Computed values

| Crystal | Symmetry | Case | Theory | Remark | Result | experiment |
|---|---|---|---|---|---|---|
| Ga₂S₂Te | I4₁md, tetragonal | V_{S}⁰, 40-atom cell | DFT-PBE | - | calculated widest gap near the Fermi level 1.464 eV; calculated gap between filled and empty levels 1.464 eV | - |
| Ca2NH | P-3m1 | C substituting for N, 1 in 9 | DFT-PBE | - | calculated widest gap near the Fermi level 0.615 eV; calculated gap between filled and empty levels 0.414 eV | - |
| In₅AlN₆ | P3m1, trigonal | - | DFT-r2SCAN | - | calculated widest gap near the Fermi level 0.379 eV; calculated gap between filled and empty levels 0.379 eV | - |
| ScBi₂AlO₆ | R3, rhombohedral | - | DFT-PBE | - | calculated widest gap near the Fermi level 3.028 eV; calculated gap between filled and empty levels 3.028 eV | - |
| In₃GaP₂As₂ | R3m, rhombohedral | - | DFT-r2SCAN | - | calculated widest gap near the Fermi level 0.460 eV; calculated gap between filled and empty levels 0.460 eV | - |
| GeSi₁₁ | Cm, monoclinic | Siᵢ⁰, 36-atom cell | DFT-PBE | - | calculated widest gap near the Fermi level 0.277 eV; calculated gap between filled and empty levels 0.000 eV | - |
| InVC₂ | P3m1, trigonal | Vac_{In}⁰, 36-atom cell | DFT-PBE | - | calculated widest gap near the Fermi level 0.476 eV; calculated gap between filled and empty levels 0.000 eV | - |
| hydrophilite (CaCl₂) | - | S_{Cl}, 12.5% S | DFT-PBEsol | - | calculated widest gap near the Fermi level 3.520 eV; calculated gap between filled and empty levels 0.674 eV | undoped CaCl2 (Pnnm): band gap = 10.5 eV (single crystal, XPS and quantum yield) |
| ordered In₀.₅Ga₀.₅N | P3m1, trigonal | - | HSE06@PBE | - | calculated widest gap near the Fermi level 1.162 eV; calculated gap between filled and empty levels 1.162 eV | In0.5Ga0.5N (alloy, wurtzite, P63mc): band gap = 1.75 eV (film, 295 K, optical absorption) |
| Cd6SSe5 | R3 | Mg substituting for Cd (site 3 of 4), 1 in 12 | PBE0@PBE | - | calculated widest gap near the Fermi level 2.340 eV; calculated gap between filled and empty levels 2.340 eV | - |
| Sr2CaF6 | P-3m1 | neutral Cu interstitial, 36-atom cell | DFT (LDA) | - | calculated widest gap near the Fermi level 1.744 eV; calculated gap between filled and empty levels 0.149 eV | - |
| SnGeO4 | P2/c | neutral O vacancy (next to 1 Ge and 2 Sn), 24-atom cell | r2SCAN+D3(BJ)-ATM | - | calculated widest gap near the Fermi level 1.857 eV; calculated gap between filled and empty levels 1.857 eV | - |
| zinc-blende AlP | F-43m | Cd substituting for Al, 1 in 16 | DFT-PBEsol | - | calculated widest gap near the Fermi level 1.391 eV; calculated gap between filled and empty levels 0.000 eV | undoped AlP (F-43m): band gap = 2.45 eV (300 K, indirect absorption edge) |
| SnSi5C6 | P3m1 | N substituting for C (site 1 of 6), 5.56% N | PBE+D3(BJ) | - | calculated widest gap near the Fermi level 0.931 eV; calculated gap between filled and empty levels 0.000 eV | - |
| Be₅O₄S | R3m, rhombohedral | Se_{S}, 1 in 4 | DFT-HSE06 | - | calculated widest gap near the Fermi level 1.284 eV; calculated gap between filled and empty levels 1.284 eV | - |
| InGaAl₂O₆ | R3, rhombohedral | - | DFT-PBEsol | - | calculated widest gap near the Fermi level 3.191 eV; calculated gap between filled and empty levels 3.191 eV | - |
| YNbO₄ | P2₁, monoclinic | Cuᵢ⁰, 24-atom cell | DFT-PBE | - | calculated widest gap near the Fermi level 1.664 eV; calculated gap between filled and empty levels 0.000 eV | undoped YNbO4 (C2/c): optical gap = 4.3 eV (luminescence excitation spectrum) |
| ordered In₀.₇₅Ga₀.₂₅P | Amm2, orthorhombic | - | DFT-r2SCAN | - | calculated widest gap near the Fermi level 1.029 eV; calculated gap between filled and empty levels 1.029 eV | In0.75Ga0.25P (P63mc): band gap = 1.6 eV (nanostructure, 10 K, photoluminescence assigned to band-to-band emission) |
| InGa5N6 | R3 | - | HSE06@PBE | - | calculated widest gap near the Fermi level 2.616 eV; calculated gap between filled and empty levels 2.616 eV | - |
| CaFCl | P6₃/mmc, hexagonal | Sc_{Ca}, 1 in 8 | HSE06+D3(BJ)-ATM | - | calculated widest gap near the Fermi level 5.132 eV; calculated gap between filled and empty levels 1.836 eV; net spin moment of the cell 1 μB; largest spin moment on one atom 0.547 μB | - |
| Al₂CTe | R3m, rhombohedral | Cd_{Al} (4-fold site), 1 in 32 | DFT-r2SCAN | - | calculated widest gap near the Fermi level 0.208 eV; calculated gap between filled and empty levels 0.000 eV | - |
| In₃AlP₃As | R3m, rhombohedral | - | WC | - | calculated widest gap near the Fermi level 0.825 eV; calculated gap between filled and empty levels 0.825 eV | - |
| beta-SbO₂ | - | Ge_{Sb} (4-fold site), 1 in 12 | PBE0 | doubtful | calculated widest gap near the Fermi level 2.721 eV | undoped SbO2 (Pna21): band gap = 3.26 eV (powder, UV-vis absorption at room temperature) |
| molybdenite (MoS₂) | P6₃/mmc, hexagonal | - | DFT-PBE | - | calculated widest gap near the Fermi level 0.779 eV; calculated gap between filled and empty levels 0.779 eV | - |
| ordered AlSe₀.₇₅S₀.₂₅ | P3m1, trigonal | V_{Se}⁰ (site 3 of 3), 32-atom cell | PBE+D3(BJ) | - | calculated widest gap near the Fermi level 0.719 eV; calculated gap between filled and empty levels 0.719 eV | - |
| Cd₃Hg₃Se₂STe₃ | Cm, monoclinic | Te_{Se}⁰, 36-atom cell | DFT-HSE06 | - | calculated widest gap near the Fermi level 0.279 eV; calculated gap between filled and empty levels 0.279 eV | - |
| InAlAsP | P3m1, trigonal | - | DFT (LDA) | - | calculated widest gap near the Fermi level 1.167 eV; calculated gap between filled and empty levels 1.167 eV | - |
| rutile GeO₂ | P4₂/mnm, tetragonal | - | r2SCAN+rVV10 | - | calculated widest gap near the Fermi level 2.276 eV; calculated gap between filled and empty levels 2.276 eV | band gap = 4.68 eV (rutile) |
| CdZn₂O₃ | Imm2, orthorhombic | Cu_{Zn}, 1 in 10 | r2SCANh+D4 | - | calculated widest gap near the Fermi level 1.113 eV; calculated gap between filled and empty levels 1.113 eV; net spin moment of the cell 1 μB; largest spin moment on one atom 0.723 μB | - |
| tetragonal scheelite BiVO4 | I41/a | Cl substituting for O, 12.5% Cl | PBE0 | doubtful | calculated widest gap near the Fermi level 3.654 eV | - |
| In₂GaP₃ | P3m1, trigonal | Ge_{In} (site 2 of 2), 1 in 8 | DFT-PBE | - | calculated widest gap near the Fermi level 0.349 eV; calculated gap between filled and empty levels 0.000 eV | - |
| GeSb₂Te₄ | - | Ga_{Ge} in a sheet, 1 in 4 | DFT (LDA) | - | calculated widest gap near the Fermi level 0.502 eV; calculated gap between filled and empty levels 0.000 eV | - |